formula  space group  case  theory  result  measured
VMoHfC2  No. 160  -  SevenNet-0 (machine-learned potential)  elastic stiffness coefficient c44 67.60 GPa; isotropic Poisson ratio (VRH) 0.362; longitudinal acoustic velocity (polycrystalline average) 6.035 km/s; transverse wave speed cT in a polycrystalline solid 2.807 km/s; θD^el 407.4 K  -
periclase (MgO)  -  -  DFT-PBEsol  elastic stiffness coefficient c44 144.2 GPa; isotropic Poisson ratio (VRH) 0.186; longitudinal acoustic velocity (polycrystalline average) 9.527 km/s; transverse wave speed cT in a polycrystalline solid 5.915 km/s; θD^el 920.8 K  C44 154.8 GPa (300 K), Poisson's ratio 0.175 (cubic, polycrystal, 293 K), longitudinal speed of sound 9.709 km/s (rock salt, 293 K, Hill average of single-crystal constants, resonance), transverse speed of sound 6.041 km/s, Debye temperature 946 K (periclase, single crystal)
Ga2Ge  No. 140  -  MACE-MPA-0 (machine-learned potential)  elastic stiffness coefficient c44 8.32 GPa; isotropic Poisson ratio (VRH) 0.440; longitudinal acoustic velocity (polycrystalline average) 3.254 km/s; transverse wave speed cT in a polycrystalline solid 1.064 km/s; θD^el 133.0 K  -
SrAs2O6  No. 162  -  PET-OMAD-S (machine-learned potential)  elastic stiffness coefficient c44 43.81 GPa; isotropic Poisson ratio (VRH) 0.283; longitudinal acoustic velocity (polycrystalline average) 6.272 km/s; transverse wave speed cT in a polycrystalline solid 3.449 km/s; θD^el 490.3 K  -
Ta2MoC3  No. 164  -  PET-OMat-S (machine-learned potential)  elastic stiffness coefficient c44 214.2 GPa; isotropic Poisson ratio (VRH) 0.272; longitudinal acoustic velocity (polycrystalline average) 6.583 km/s; transverse wave speed cT in a polycrystalline solid 3.684 km/s; θD^el 549.5 K  -
chalcopyrite CuGaSe2  I-42d  -  DFT-PBEsol  elastic stiffness coefficient c44 42.12 GPa; isotropic Poisson ratio (VRH) 0.310; longitudinal acoustic velocity (polycrystalline average) 4.459 km/s; transverse wave speed cT in a polycrystalline solid 2.340 km/s; θD^el 280.1 K  Debye temperature 275 K (chalcopyrite)
IrPtRuNb  No. 99  -  PET-MAD-S 1.6 (machine-learned potential)  elastic stiffness coefficient c44 66.69 GPa; isotropic Poisson ratio (VRH) 0.339; longitudinal acoustic velocity (polycrystalline average) 4.725 km/s; transverse wave speed cT in a polycrystalline solid 2.331 km/s; θD^el 314.3 K  -
Ru3TaTi2  No. 123  -  DFT-PBEsol  elastic stiffness coefficient c44 94.19 GPa; Drude plasma energy ħω_p averaged over directions 4.182 eV; ħω_p,ab 4.407 eV; bare c-axis plasma frequency ωp,c 3.693 eV; directionally averaged resistivity–mean free path product 13.77 10⁻¹⁶ Ω m²; (ρλ)_ab 12.89 10⁻¹⁶ Ω m²  -
NbTi2CN2  No. 156  -  PET-OMAD-S (machine-learned potential)  elastic stiffness coefficient c44 192.2 GPa; isotropic Poisson ratio (VRH) 0.246; longitudinal acoustic velocity (polycrystalline average) 8.656 km/s; transverse wave speed cT in a polycrystalline solid 5.025 km/s; θD^el 773.0 K  -
TiNb2N3  P-6m2  -  MACE-MPA-0 (machine-learned potential)  elastic stiffness coefficient c44 82.34 GPa; isotropic Poisson ratio (VRH) 0.317; longitudinal acoustic velocity (polycrystalline average) 8.642 km/s; transverse wave speed cT in a polycrystalline solid 4.471 km/s; θD^el 679.1 K  -
HfZr2TiN4  P4/mmm  -  PET-OMat-S (machine-learned potential)  elastic stiffness coefficient c44 105.8 GPa; isotropic Poisson ratio (VRH) 0.269; longitudinal acoustic velocity (polycrystalline average) 7.095 km/s; transverse wave speed cT in a polycrystalline solid 3.987 km/s; θD^el 585.4 K  -
scheelite-type MoSrO4  No. 88  -  PET-OMAD-S (machine-learned potential)  elastic stiffness coefficient c44 32.93 GPa; highest Γ-point phonon frequency of the simulation cell 871.6 1/cm; isotropic Poisson ratio (VRH) 0.298; longitudinal acoustic velocity (polycrystalline average) 4.853 km/s; transverse wave speed cT in a polycrystalline solid 2.603 km/s; θD^el 356.1 K  C44 35 GPa (tetragonal), Poisson's ratio 0.3, longitudinal speed of sound 5.106 km/s (298 K, Hill average from single-crystal elastic constants, ultrasonic pulse), transverse speed of sound 2.83 km/s (298 K, Hill average from single-crystal elastic constants, ultrasonic pulse), Debye temperature 252 K (scheelite, from elastic constants)
Rh3Nb  No. 221  -  DFT-PBEsol  elastic stiffness coefficient c44 202.7 GPa; isotropic Poisson ratio (VRH) 0.256; longitudinal acoustic velocity (polycrystalline average) 6.556 km/s; transverse wave speed cT in a polycrystalline solid 3.754 km/s; θD^el 512.8 K  -
wurtzite InN  -  -  PET-OMAD-S (machine-learned potential)  elastic stiffness coefficient c44 44.32 GPa; isotropic Poisson ratio (VRH) 0.329; Vickers hardness (empirical model) 7.544 GPa; longitudinal acoustic velocity (polycrystalline average) 5.338 km/s; transverse wave speed cT in a polycrystalline solid 2.693 km/s; θD^el 360.4 K  Vickers hardness 11.2 GPa, Debye temperature 660 K (wurtzite, calorimetric, calorimetry); InN (P63mc): C44 55 GPa (film, grazing-incidence inelastic x-ray scattering)
TiNiSi  F-43m  -  DFT-PBEsol  elastic stiffness coefficient c44 108.8 GPa; isotropic Poisson ratio (VRH) 0.254; longitudinal acoustic velocity (polycrystalline average) 7.554 km/s; transverse wave speed cT in a polycrystalline solid 4.336 km/s; θD^el 595.0 K  -
TiAg2In  Fm-3m  -  DFT (LDA)  elastic stiffness coefficient c44 83.29 GPa; isotropic Poisson ratio (VRH) 0.402  -
delafossite AlCuO2  No. 166  pressure: 4 GPa  PET-OMAD-S (machine-learned potential)  elastic stiffness coefficient c44 30.96 GPa; isotropic Poisson ratio (VRH) 0.326; longitudinal acoustic velocity (polycrystalline average) 7.566 km/s; transverse wave speed cT in a polycrystalline solid 3.847 km/s; θD^el 601.8 K  -
B2 MoW  -  -  DFT-PBE  elastic stiffness coefficient c44 122.0 GPa; isotropic Poisson ratio (VRH) 0.294; longitudinal acoustic velocity (polycrystalline average) 5.641 km/s; transverse wave speed cT in a polycrystalline solid 3.047 km/s; θD^el 402.0 K  -
rock salt CaO  No. 225  -  DFT-PBEsol  elastic stiffness coefficient c44 76.74 GPa; isotropic Poisson ratio (VRH) 0.219; longitudinal acoustic velocity (polycrystalline average) 8.071 km/s; transverse wave speed cT in a polycrystalline solid 4.842 km/s; θD^el 667.9 K  C44 81 GPa (NaCl type, single crystal, 298 K, adiabatic), Poisson's ratio 0.218 (rock salt, single crystal, 298 K, Hill average from single-crystal constants, ultrasonic pulse), longitudinal speed of sound 8.155 km/s (rock salt, 298 K, Hill average of single-crystal constants, ultrasonic pulse), transverse speed of sound 4.92 km/s (298 K), Debye temperature 674.9 K (rock salt, single crystal, 298 K, from elastic constants, Hill average from single-crystal constants)
otavite (CdCO3)  No. 167  -  DFT-PBEsol  elastic stiffness coefficient c44 34.94 GPa; isotropic Poisson ratio (VRH) 0.347; longitudinal acoustic velocity (polycrystalline average) 5.486 km/s; transverse wave speed cT in a polycrystalline solid 2.652 km/s; θD^el 393.3 K  -
CuAu-I ordered GaInAs2  No. 115  -  DFT-PBEsol  elastic stiffness coefficient c44 42.22 GPa; isotropic Poisson ratio (VRH) 0.275; Vickers hardness (empirical model) 4.890 GPa; longitudinal acoustic velocity (polycrystalline average) 4.370 km/s; transverse wave speed cT in a polycrystalline solid 2.434 km/s; θD^el 274.5 K  -
AlAgRuTi  No. 119  -  DFT-PBEsol  elastic stiffness coefficient c44 68.75 GPa  -
SnNi2Ti  No. 225  pressure: 2 GPa  DFT-PBEsol  elastic stiffness coefficient c44 83.81 GPa; isotropic Poisson ratio (VRH) 0.388  -
ferroelectric LiTaO3  R3c  -  PET-OMAD-S (machine-learned potential)  elastic stiffness coefficient c44 96.62 GPa; isotropic Poisson ratio (VRH) 0.217; longitudinal acoustic velocity (polycrystalline average) 5.749 km/s; transverse wave speed cT in a polycrystalline solid 3.457 km/s; θD^el 520.0 K  C44 94 GPa (trigonal, single crystal, constant electric field), Poisson's ratio 0.207 (trigonal, 298 K, Hill average of measured adiabatic single-crystal elastic constants), longitudinal speed of sound 6.19 km/s, transverse speed of sound 3.514 km/s (trigonal, 298 K, Hill average of single-crystal elastic constants), Debye temperature 527.6 K (trigonal, 298 K, from elastic constants, Hill average of measured adiabatic single-crystal elastic constants)